* Pb2SnTiO6 (P4/mmm): MACE-MPA-0 (machine-learned potential) formation energy per atom -2.0 eV/atom
* zinc-blende ZnSe (F-43m, cubic), started as zinc blende: PBEsol formation energy per atom -0.7 eV/atom; vs observed: formation enthalpy = -170 kJ/mol, or -0.881 eV per atom (give or take 0.022, at room temperature, by oxide-melt solution calorimetry)
* cubic TlIrNbLi (F-43m, cubic): vdW-DF-C09 formation energy per atom -0.1 eV/atom
* Re2IrNi3Ga2 (P-4m2): BEEF-vdW formation energy per atom 0.0 eV/atom
* monoclinic CdCu2SiS2Se2 (C2, monoclinic): PBEsol formation energy per atom -0.5 eV/atom
* orthorhombic Fe5PdB2 (Immm, orthorhombic), spins ferromagnetic: PBEsol formation energy per atom -0.1 eV/atom
* monoclinic PbSnSr2O6 (C2/m, monoclinic): PBEsol formation energy per atom -2.1 eV/atom
* Au2In4Bi (I4mm): PBEsol formation energy per atom -0.1 eV/atom